Simulation summary

PET-OMat-S (machine-learned potential) gives LaMg2S3 (P-3m1, trigonal) (remark: without LO-TO splitting) a top zone-centre optical mode of 346 cm^-1.
DFT-r2SCAN gives ordered Mg0.75Zn0.25S (R-3m, rhombohedral) (remark: without LO-TO splitting) a top zone-centre optical mode of 396 cm^-1.
DFT-r2SCAN gives SrBa2H3O3Br3 (R3, rhombohedral) (uniaxial [11-20] strain of -1%) (remark: without LO-TO splitting) a top zone-centre optical mode of 3734 cm^-1.
rVV10 gives TaB2F8 (C2/m, monoclinic) (remark: without LO-TO splitting) a top zone-centre optical mode of 1213 cm^-1.
SevenNet-l3i5 (machine-learned potential) gives Al2PtNi (P4/mmm, tetragonal) (+1.6% strain along [001], no Poisson relaxation) (remark: doubtful: it relaxed to a cell whose proportions differ from the given one's by over 8%; without LO-TO splitting) a top zone-centre optical mode of 331 cm^-1.
SevenNet-0 (machine-learned potential) predicts that NaCuHgSnSSe3 (P1) (remark: without LO-TO splitting) has a top zone-centre optical mode of 291 cm^-1.
DFT-PBEsol predicts that Hg2MgSeTe2 (P3m1, trigonal) (remark: without LO-TO splitting) has a top zone-centre optical mode of 255 cm^-1.
DFT-PBEsol gives Cd3ZnTe4 (Amm2) (+1.5% uniaxial strain along [100]) (remark: without LO-TO splitting) a top zone-centre optical mode of 166 cm^-1.
DFT-PBEsol gives Hg3BeSe2Te2 (Cmm2, orthorhombic) (remark: without LO-TO splitting) a top zone-centre optical mode of 456 cm^-1.
DFT-PBEsol gives Zn2LiNaCs2Se4 (C222, orthorhombic) (remark: without LO-TO splitting) a top zone-centre optical mode of 387 cm^-1.
DFT-HSE06 gives RuAl2 (Fddd) (-0.75% uniaxial strain along [010]) (remark: without LO-TO splitting) a top zone-centre optical mode of 479 cm^-1.
DFT-r2SCAN predicts that double perovskite AlLiK2H6 (biaxially strained by +1.6% in the (001) plane) (remark: without LO-TO splitting) has a top zone-centre optical mode of 1506 cm^-1.
PET-OMAD-S (machine-learned potential) gives NaScTe2 (P-421m, tetragonal) (cell parameters taken from ScAgTe2) (remark: without LO-TO splitting) a top zone-centre optical mode of 285 cm^-1.
DFT-HSE06 gives Cr2O (P-3m1) (on the lattice of V2O) (remark: without LO-TO splitting) a top zone-centre optical mode of 428 cm^-1.
HSE12s gives ZrV3P2 (I4mm) (remark: without LO-TO splitting) a top zone-centre optical mode of 455 cm^-1.
DFT-PBEsol gives InCdLiSe3 (Cm, monoclinic) (+2.4% (001) biaxial strain, out-of-plane dimension fixed) (remark: without LO-TO splitting) a top zone-centre optical mode of 343 cm^-1.
MACE-MPA-0 (machine-learned potential) gives ZnCa3O (Pm-3m, cubic) (remark: without LO-TO splitting) a top zone-centre optical mode of 244 cm^-1.
DFT-HSE06 predicts that NiIrSi (P42/mmc, tetragonal) (remark: without LO-TO splitting) has a top zone-centre optical mode of 446 cm^-1.
r²SCAN+D3(BJ) gives CuC4N2H4Cl2 (C2/m, monoclinic) (at a pressure of 3 GPa) (remark: without LO-TO splitting) a top zone-centre optical mode of 3259 cm^-1.
PET-OMat-S (machine-learned potential) predicts that PbCuTi2 (P4/mmm, tetragonal) (remark: without LO-TO splitting) has a top zone-centre optical mode of 269 cm^-1.
PET-OMAD-S+D3(BJ) (machine-learned potential) gives calcium thioaluminate (R-3m, rhombohedral) (+4.5% [1-100]/[0001] shear strain) (remark: without LO-TO splitting) a top zone-centre optical mode of 588 cm^-1.
PET-OMat-S (machine-learned potential) gives Ba3Sb2O8 (R-3m) (-1.2% biaxial strain in the (0001) plane) (remark: without LO-TO splitting) a top zone-centre optical mode of 747 cm^-1.
DFT-PBEsol gives Y2InGe (Amm2) (remark: without LO-TO splitting) a top zone-centre optical mode of 190 cm^-1.
SevenNet-l3i5 (machine-learned potential) gives Ti6O (P-31m) (+2% biaxial strain in the (11-20) plane) (remark: without LO-TO splitting) a top zone-centre optical mode of 427 cm^-1.
PBEsol0 predicts that CuYBaSe3 (Cmcm, orthorhombic) (remark: without LO-TO splitting) has a top zone-centre optical mode of 212 cm^-1.
DFT-r2SCAN gives Sn5Si2C (P3m1, trigonal) (at a pressure of 2 GPa) (remark: without LO-TO splitting) a top zone-centre optical mode of 702 cm^-1.
DFT-PBEsol predicts that Fr6Se2IBr (P-6m2) (+1% biaxial strain in the (0001) plane) (remark: without LO-TO splitting) has a top zone-centre optical mode of 139 cm^-1.
DFT-PBEsol predicts that LuBS3 (C2/m, monoclinic) (remark: without LO-TO splitting) has a top zone-centre optical mode of 693 cm^-1.
DFT-PBEsol predicts that Sr4AsBiO (I4mm, tetragonal) (cell parameters taken from Sr4PBiO) (remark: without LO-TO splitting) has a top zone-centre optical mode of 317 cm^-1.
DFT-HSE06 gives CoSn (P21/m) (on the lattice of AuSn) (remark: without LO-TO splitting) a top zone-centre optical mode of 147 cm^-1.
PBEsol+D3(BJ) predicts that NaH2N (P-421m, tetragonal) (biaxially strained by -1% in the (001) plane) (remark: without LO-TO splitting) has a top zone-centre optical mode of 3195 cm^-1. Experimentally, unstrained NaH2N (Fddd) has a highest zone-centre phonon of 3258 cm⁻¹ (powder, 295 K, Raman spectroscopy).
DFT-HSE06 gives Pt2Ta (Immm, orthorhombic) (at a pressure of 12 GPa) (remark: without LO-TO splitting) a top zone-centre optical mode of 189 cm^-1.